{"formula": "ordered Ge0.25Si0.75O2", "sg": "C2/m", "case": "-2.4% biaxial strain in the (001) plane", "xc": "HSE06@PBE", "calculated lowest direct bandgap [eV]": 6.483}
{"formula": "HfZrS4", "sg": "P-4m2", "xc": "HSE06@PBE", "calculated lowest direct bandgap [eV]": 1.856}
{"formula": "HfSi7C8", "sg": "P3m1", "xc": "HSE06@PBE", "calculated lowest direct bandgap [eV]": 1.774}
{"formula": "ZrGeO4", "sg": "P21", "xc": "r2SCANh", "calculated lowest direct bandgap [eV]": 4.833}
{"formula": "cubic HfO2", "sg": "Fm-3m", "experiment": "HfO2 (monoclinic, P21/c): smallest direct gap = 5.61 eV (powder, 300 K, diffuse reflectance)", "xc": "LDA+SOC", "calculated lowest direct bandgap [eV]": 3.647}
{"formula": "ordered CsPbBr1.5I1.5", "sg": "Pmmm", "case": "at 2 GPa", "experiment": "CsPbBr1.5I1.5 (alloy, Pnma): band gap = 2.17 eV (film, 295 K, optical absorption)", "xc": "HSE06@PBE", "calculated lowest direct bandgap [eV]": 1.220}
{"formula": "CdZn5O6", "sg": "P3m1", "xc": "GLLB-SC", "calculated lowest direct bandgap [eV]": 1.411}
{"formula": "CaPbF4", "sg": "R-3m", "case": "-1% biaxial strain in the (0001) plane", "xc": "HSE06@PBE", "calculated lowest direct bandgap [eV]": 6.184}
{"formula": "SiPCl", "sg": "Ima2", "xc": "r2SCAN+D3(BJ)", "calculated lowest direct bandgap [eV]": 1.849}
{"formula": "zinc-blende GaAs", "case": "+2% uniaxial strain along [110]", "experiment": "unstrained GaAs (cubic, F-43m): band gap = 1.4 eV (298 K)", "xc": "PBEsol0", "calculated lowest direct bandgap [eV]": 1.334}
{"formula": "YNbO4", "sg": "Cmmm", "case": "at 7.5 GPa", "experiment": "YNbO4 (C2/c) at ambient pressure: band gap = 4.4 eV (transmittance)", "xc": "GW (G₀W₀@PBE)", "calculated lowest direct bandgap [eV]": 3.769}
{"formula": "ordered Ga0.75Al0.25P0.75As0.25", "sg": "Cm", "xc": "HSE06@PBE", "calculated lowest direct bandgap [eV]": 2.345}
{"formula": "2H-SiC", "case": "+0.5% biaxial strain in the (0001) plane", "experiment": "unstrained SiC (3C, F-43m): smallest direct gap = 5.8 eV (X5v-X1c critical point transition, assigned with band calculation, reflectivity)", "xc": "PBE0@PBE", "calculated lowest direct bandgap [eV]": 5.625}
{"formula": "TlAlSe2", "sg": "I4/mcm", "case": "on the lattice of TlGaSe2", "xc": "GW (G₀W₀@PBE)", "calculated lowest direct bandgap [eV]": 0.970}
{"formula": "ordered Na0.5Li0.5AlSe2", "sg": "C2221", "xc": "DFT (PBEsol)", "calculated lowest direct bandgap [eV]": 2.519}
{"formula": "vacancy-ordered double perovskite Cs2SnI6", "xc": "HSEsol", "calculated lowest direct bandgap [eV]": 0.948}
{"formula": "BaCa2F6", "sg": "P-3m1", "xc": "HSE06@PBE", "calculated lowest direct bandgap [eV]": 8.996}
{"formula": "ordered Ge0.5Si0.5O2", "sg": "Cmmm", "xc": "DFT (LDA)", "calculated lowest direct bandgap [eV]": 3.087}
{"formula": "As2Te3", "sg": "C2/m", "experiment": "band gap = 1.0 eV (298 K)", "xc": "PBE+D3(BJ)", "calculated lowest direct bandgap [eV]": 0.430}
{"formula": "LiInBr2", "sg": "P4/mmm", "xc": "HSE06@PBE", "calculated lowest direct bandgap [eV]": 2.141}
{"formula": "Sr2PbMgNb2O9", "sg": "P-3m1", "case": "at 10 GPa", "xc": "GLLB-SC", "remark": "doubtful: the k-points may have missed a band edge, or a crossing of bands", "calculated lowest direct bandgap [eV]": 5.473}
{"formula": "MgZn2O3", "sg": "Cm", "case": "+1.2% biaxial strain in the (100) plane", "experiment": "MgZn2O3 (alloy, P63mc): band gap = 3.99 eV (film, optical transmission)", "xc": "HSE06@PBE", "calculated lowest direct bandgap [eV]": 3.305}
{"formula": "ordered PbZr0.5Ti0.5S3", "sg": "Amm2", "xc": "DFT (PBEsol)", "calculated lowest direct bandgap [eV]": 0.924}
{"formula": "ordered Sc0.6In0.4N", "sg": "R-3m", "case": "+1.5% biaxial strain in the (0001) plane, other dimensions held", "xc": "hybrid DFT (HSE06)", "calculated lowest direct bandgap [eV]": 3.159}
{"formula": "O3-NaCoO2", "sg": "R-3m", "case": "at 10 GPa", "xc": "GW (G₀W₀@PBE)", "calculated lowest direct bandgap [eV]": 1.998}
{"formula": "HfZrO4", "sg": "P-4m2", "case": "+1.6% uniaxial strain along [001], other dimensions held", "xc": "HSE06@PBE", "calculated lowest direct bandgap [eV]": 6.372}
{"formula": "SnZnO2", "sg": "P4mm", "case": "at 1 GPa", "xc": "HSE06@PBE", "calculated lowest direct bandgap [eV]": 1.605}
{"formula": "ordered Sr0.5Ca0.5SnO3", "sg": "Fm-3m", "case": "at 7.5 GPa", "xc": "hybrid DFT (HSE06)", "calculated lowest direct bandgap [eV]": 4.016}
{"formula": "GeHfO4", "sg": "F-43m", "xc": "DFT (PBE)", "calculated lowest direct bandgap [eV]": 4.574}
{"formula": "ScInN2", "sg": "C2/m", "case": "+0.75% shear strain between [001] and [010]", "xc": "DFT (LDA)", "calculated lowest direct bandgap [eV]": 1.392}
{"formula": "Ce3ZrO8", "sg": "C2/m", "case": "+1.5% biaxial strain in the (100) plane", "xc": "hybrid DFT (HSE06)", "calculated lowest direct bandgap [eV]": 3.685}
{"formula": "SnMgO2", "sg": "P4mm", "xc": "hybrid DFT (HSE06)", "calculated lowest direct bandgap [eV]": 2.862}